Calculations on Mg3SrS4 (#123) with HSE06 yield a density of 2.934 g/cm3, a mean nearest-neighbour distance of 2.566 Å, a cell length a of 3.908 Å, a unit-cell edge length c of 10.70 Å and an average of the 6 shortest interatomic distances from the Mg site of 2.712 Å.
Calculations on AlGa3P2Bi2 (#5) with HSE06 yield a density of 5.848 g/cm3, a mean nearest-neighbour distance of 2.474 Å, a cell length a of 13.06 Å, a unit cell dimension b of 5.910 Å, a unit-cell edge length c of 5.907 Å and a lattice angle β of the conventional cell of 116.9 °.
Measurements on CoV2O6 (C2/m) find a = 9.254, b = 3.505, c = 6.621 Å (295 K, powder XRD, on the paper's own axes). With PBEsol, we obtain for CoV2O6 (C2/m) a density of 3.796 g/cm3, a mean nearest-neighbour distance of 1.725 Å, a cell length a of 9.813 Å, a unit cell dimension b of 3.299 Å, a unit-cell edge length c of 6.943 Å and a lattice angle β of the conventional cell of 91.42 °.
Calculations on Mo8Al3B (P422) with r²SCAN yield a density of 8.196 g/cm3, a mean nearest-neighbour distance of 2.453 Å, a cell length a of 5.941 Å, a unit-cell edge length c of 4.933 Å and an average of the 6 shortest interatomic distances from the Mo site of 2.612 Å.